[Boltzmann equation in r²SCAN+rVV10] CuMg₂AlSe₄ (space group No. 121): r2SCAN BTE coherent share of κ_lat at 300 K = 2.00 %, κ_L anisotropy (max/min) at 300 K from the r²SCAN phonon BTE = 1.02, lowest principal lattice thermal conductivity at 300 K from the phonon Boltzmann equation with r2SCAN force constants = 5.84 W/(m·K), average phonon broadening relative to mode frequency at 300 K from the BTE with the r2SCAN functional = 1.50 %, κ_l,avg (300 K, phonon BTE, r2SCAN) = 5.93 W/(m·K)
[r²SCAN] (101)-oriented ScRu₄Ga₃ surface (space group No. 47): E_surf = 2.05 J m⁻²
[r²SCAN with the gap of G0W0 from r²SCAN, with independent particles] Cd₈TeSe₇ (space group No. 216), gap: G0W0, wavelength: 1550, height: 310: maximum refractive index over all polarization directions at a wavelength of 1550 nm = 2.52
[r²SCAN] (001)-oriented TcFe₆Ge surface (space group No. 65): E_surf = 1.95 J m⁻²
[r²SCAN+rVV10] skippenite (Bi2TeSe2) (space group R-3m): V/N = 31.1 Å³ per atom [experiment: volume = 29.43 Å³/atom (diffraction)]
[r²SCAN+rVV10] Zn₃Al₂Te₆ (space group No. 5): mass per unit volume = 5.19 g cm⁻³, signed distance to the hull of all other phases (positive above) = 10 meV/atom, E_coh = 3.04 eV/atom
[r²SCAN+rVV10, with independent particles] PdTeI (space group No. 131): extinction coefficient k of the film at 248 nm = 0.79, film RI at 248 nm = 1.63
[Boltzmann equation in the hybrid HSE06] Ba₂NdSbO₆ (space group No. 148): off-diagonal fraction κ_OD/κ_L at 300 K from phonon Boltzmann transport at the HSE06 level = 27.66 %, anisotropy factor κ_lat(max)/κ_lat(min) at T = 300 K from the BTE with the HSE06 hybrid functional = 1.08, κ_L along the lowest-κ direction at 300 K (HSE06, BTE) = 1.30 W/(m·K), average phonon linewidth as a percentage of frequency at 300 K from a BTE calculation at the HSE06 level = 4.81 %, orientation-averaged phonon thermal conductivity at 300 K calculated with the HSE06 hybrid functional = 1.33 W/(m·K)
[phonons alone in r²SCAN, at 300 K] Ni₂AlGe₃ (space group No. 115), spin-orbit: if heavy: ρ_ph(300 K) = 11.59 μΩ cm, electron mean free path λ (300 K) = 12.2 nm
[r²SCAN] CeRu3B2 (space group P6/mmm): V/N = 13.1 Å³ per atom [experiment: volume = 13.19 Å³/atom (diffraction)]
[r²SCAN] V₁₀Ga₆C (space group No. 162): formation enthalpy = -0.35 eV/atom
[r²SCAN] cubic dititanium carbide: current spin polarisation (positive for majority spin) = 0.00 %, smallest unscreened plasma frequency for any polarisation direction = 2.64 eV, maximum plasma frequency over all directions = 2.64 eV, product of bulk resistivity and electron mean free path = 24.7 10⁻¹⁶ Ω m², best-axis ρλ product = 24.7 10⁻¹⁶ Ω m², resistivity times electron mean free path along the axis where the product is largest = 24.7 10⁻¹⁶ Ω m²
[r²SCAN0] AlTaO₄ (aluminum orthotantalate) (space group No. 12): calculated band gap = 6.97 eV
[HSE06+D3] tetradymite-type Sb₂Te₂Se: V/N = 29.6 Å³ per atom [experiment: volume = 30.32 Å³/atom (302 K, diffraction)]
[HSE] ScGaO₃ (space group No. 12), temperature: 300: lattice thermal conductivity along the most conductive direction at 300 K from the Boltzmann transport equation with HSE06 = 33.10 W/(m·K), Tr(κ_L)/3 of the isotope-pure crystal at 300 K from the phonon Boltzmann equation with HSE06 = 22.69 W/(m·K), relative contribution of four-phonon processes to the scattering of heat-carrying modes at 300 K, from the Boltzmann transport equation with HSE06 = 3.5 %, phonon mean free path at 50% cumulative lattice thermal conductivity at 300 K (BTE, HSE06) = 69.3 nm, lattice thermal conductivity κ_a at 300 K (Boltzmann transport, HSE06 hybrid functional) = 15.56 W/(m·K), BTE-calculated LTC along the b axis at 300 K using HSE06 = 33.10 W/(m·K)
[r²SCAN] (101̄0)-oriented 211 MAX phase vanadium aluminium carbide surface: E_surf = 2.31 J m⁻²
[Meep, on r²SCAN+rVV10] Sc₃SnB (space group No. 221): contrast for dense lines and spaces on the mask = 93.3 %, mask's best-focus shift between two pitches = 13.1 nm
[an independent-particle absorption spectrum (r²SCAN, shifted to HSE06's gap)] Ag₃BO₃ (silver(I) orthoborate) (space group No. 167), gap: HSE06, wavelength: 589, thickness: 500: calculated blueshift of the optical absorption onset from the electronic band gap = 0.86 eV, optical constant n at 589 nm = 2.23, Δn(589 nm) = 0.132
[r²SCAN] Nb₅W₃ (space group No. 166): shear modulus of elasticity = 59 GPa, elastic modulus = 163 GPa
[r²SCAN] Mg2Cu (space group Fddd): mass per unit volume = 3.50 g cm⁻³, signed distance to the hull of all other phases (positive above) = -32 meV/atom, E_coh = 2.53 eV/atom, density of states at the Fermi energy = 0.28 per eV per atom
[r²SCAN] (001)-oriented Th₂In surface (space group No. 140): E_vac − E_F = 3.85 eV
[linear response in r²SCAN] Ca₂ZrN₂ (space group No. 164): electron-phonon mass enhancement parameter λ = 0.25
[rev-vdW-DF2] chalcopyrite CuBSe₂: magnetic moment per atom = 0.00 μ_B/atom
[r²SCAN] Sc₄SeS₅ (space group No. 12): phononic thermal conductivity κ_ph parallel to the crystallographic a axis at 300 K from the BTE at the r2SCAN level = 4.66 W/(m·K), BTE-calculated b-direction phonon thermal conductivity κ_ph at 300 K in r2SCAN = 8.29 W/(m·K), c-axis lattice thermal conductivity at 300 K from the Boltzmann transport equation with r2SCAN = 2.99 W/(m·K), thermal-conductivity-weighted median phonon mean free path at 300 K from r2SCAN BTE calculations = 26.6 nm, r2SCAN-BTE orientationally averaged lattice thermal conductivity at 300 K in the isotopically pure limit = 5.27 W/(m·K), Γ_4ph/Γ_total of heat-carrying phonons at 300 K (r2SCAN, BTE) = 6.0 %